## BBe2F2KO3 [R32, No. 155]
r2SCAN+rVV10 results
volume: 11.2 Å³ per atom
experimental value: volume 11.78 Å³/atom (diffraction)

## Hf2PdSb3 (hafnium palladium antimonide) [P-4m2, No. 115]
r²SCAN results
volume: 22.1 Å³ per atom

## Ca2GeO4 [P2_1/c, No. 14]
r²SCAN results
volume: 13.1 Å³ per atom
experimental value: Ca2GeO4 (Pnma): volume 14.46 Å³/atom (295 K, diffraction)

## Fe6CoSi (iron cobalt silicide) [R-3m, No. 166]
r²SCAN results
volume: 11.4 Å³ per atom

## HfMo2 [Fd-3m]
r2SCAN+rVV10 results
volume: 17.8 Å³ per atom
experimental value: volume 17.97 Å³/atom (diffraction)

## INaO8Te2 [C2/c, No. 15]
r²SCAN results
volume: 13.5 Å³ per atom

## scheelite-type KTcO4 [I41/a]
r²SCAN results
volume: 16.8 Å³ per atom
experimental value: volume 16.99 Å³/atom (diffraction)

## Cd2Mg2Se3Te [C2, No. 5]
r2SCAN+rVV10 results
volume: 28.7 Å³ per atom